DFT results

SevenNet-0 (machine-learned potential) gives LuYAl2O6 [P4/mmm] (at 4.5 GPa) a volume of 9.9 Å³/atom.

GGA-PBEsol predicts that GeSb2Te4 [R-3m] (-2.4% biaxial strain in the (0001) plane) has a volume of 28.4 Å³/atom.

rigid-ion Morse (force field) predicts that Ti3GeO8 [P3m1] (+2% biaxial strain in the (11-20) plane) has a volume of 23.0 Å³/atom.

PET-MAD-S 1.6+D3(BJ) (machine-learned potential) gives ordered Sc0.5In0.5N [C2/m] a volume of 11.8 Å³/atom.

When CoFe (Pm-3m) is measured, the volume is 11.66 Å³/atom (diffraction). r2SCAN meta-GGA gives α′-CoFe a volume of 11.4 Å³/atom.

PET-MAD-S 1.6 (machine-learned potential) gives La4LuSc3O12 [P-1] (-1% uniaxial strain along [001]) a volume of 13.5 Å³/atom.

In experiments on CsI (Pm-3m), the volume is 47.62 Å³/atom (diffraction). SCAN predicts that rock-salt CsI has a volume of 58.3 Å³/atom.

GGA-PBE predicts that ZrNbMn [Imma] (+0.8% uniaxial strain along [001]) has a volume of 17.3 Å³/atom.

PET-OMat-S (machine-learned potential) gives AgAlSSe [Cc] a volume of 23.3 Å³/atom.

In the lab, Pr2CuO4 (I4/mmm) at ambient pressure shows a volume of 13.69 Å³/atom (diffraction). GGA-PBE predicts that T′-Pr2CuO4 (at 7.5 GPa) has a volume of 12.8 Å³/atom.

DFT-LDA gives In2AlAsSb2 [P3m1] a volume of 29.6 Å³/atom.

MACE-MPA-0 (machine-learned potential) gives TaSnS4 [Cmmm] a volume of 22.8 Å³/atom.